| Compound | Symmetry | Case | Method | Remark | Result | observed |
|---|---|---|---|---|---|---|
| C6F8O4 | P-1, #2 | +1.5% uniaxial deformation along [100] | HSE06+D3 | - | cell volume per atom 12.5 A^3/atom | - |
| Ba6O8Ti | Fm-3m, #225 | - | GGA-PBEsol | without LO-TO splitting | highest Γ-point phonon frequency 514 cm^-1 | - |
| ordered ScLaSb0.75As0.25 | Amm2, #38 | - | HSE | doubtful: it includes the strain energy of another functional's geometry | E_form -0.81 eV per atom | - |
| In5N3P2 | R3m, #160 | - | BEEF-vdW | doubtful: it includes the strain energy of another functional's geometry | E_form 0.15 eV per atom | - |
| MgCePt2P2 | P-3m1 | - | DFT-LDA | - | cell volume per atom 17.2 A^3/atom | - |
| Cu6Ir | C2/m, #12 | - | MACE-MPA-0 (machine-learned potential) | - | E_form 0.06 eV per atom | - |
| strontium subnitride | R-3m, #166 | at the lattice parameters of Ba2N | r2SCAN+rVV10 | - | calculated band gap 0.00 eV | - |
| HfO9Sc2Sr3 | P-3m1, #164 | - | SCAN+rVV10 | doubtful: it includes the strain energy of another functional's geometry | E_form -3.34 eV per atom | - |
| MgSc2Co | P4/mmm | - | mBEEF | - | magnetic moment 0.26 μB per atom | - |
| Sc3NiZn2 | P4/mmm | - | PET-OMat-S (machine-learned potential) | without LO-TO splitting | highest Γ-point phonon frequency 242 cm^-1 | - |
| AsCd2Cl | R3m, #160 | - | WC | - | E_form -0.32 eV per atom | - |
| K2N2Ti | P-3m1, #164 | - | GGA-PBEsol | - | lowest zone-center optical phonon frequency (negative if imaginary) 95.54 cm^-1 | - |
| NiCoSn8 | C222 | - | r2SCAN+rVV10 | doubtful: it includes the strain energy of another functional's geometry | E_form -0.02 eV per atom | - |
| AlC2Hf7N2 | Pmm2, #25 | at a pressure of 4 GPa | r²SCAN | - | cell volume per atom 14.9 A^3/atom | - |
| NiCo2Ge2 | P4/mbm | - | MACE-MPA-0 (machine-learned potential) | without LO-TO splitting | highest Γ-point phonon frequency 314 cm^-1 | - |
| F2O2Pd | P-1, #2 | ε_biax = +2.4% in the (100) plane, all other strains zero | DFT-LDA | - | orientationally averaged effective hole mass (harmonic average) 3.050 m0 | - |
| B1 chromium monocarbide | - | ε_biax = -3% in the (001) plane | AM05 | - | cell volume per atom 7.8 A^3/atom | - |
| O8Si3Ti | P2/m, #10 | ε_biax = +1% in the (001) plane | rigid-ion Morse (force field) | - | cell volume per atom 8.9 A^3/atom | - |
| InTe2 | P-3m1, #164 | - | HISS | - | elastic stiffness constant C13 37.55 GPa; elastic stiffness constant C33 73.99 GPa; elastic stiffness constant C44 3.07 GPa; polycrystalline Poisson's ratio ν (Hill average) 0.408; v_L (polycrystal) 3.104 km s⁻¹; polycrystalline transverse sound velocity 1.224 km s⁻¹ | - |
| Ni2O6Sr | P-31m, #162 | - | TM | - | magnetic moment 0.22 μB per atom | - |
| blue gold (AuIn2) | - | +0.75% uniaxial deformation along [111] | HSE | - | calculated band gap 0.00 eV | unstrained AuIn2 (Fm-3m): band gap 0 eV (a metal, no gap) |
| AsBiS3 | R3m, #160 | - | r2SCAN+D4 | - | cell volume per atom 23.2 A^3/atom | - |
| BaPdGa6 | P4/mmm | - | r²SCAN | - | cell length a 4.475 angstrom; cell parameter along the c axis 8.078 angstrom; density ρ 6.798 g/cm3; average nearest-neighbor distance 2.698 angstrom; distance from gallium to the closest atom in its first coordination shell 2.572 angstrom; longest Ga bond length in the first coordination shell 2.666 angstrom | - |
| ordered Ge0.5Sn0.5ZrC | I-4m2, #119 | - | HSE | - | E_form 0.33 eV per atom | - |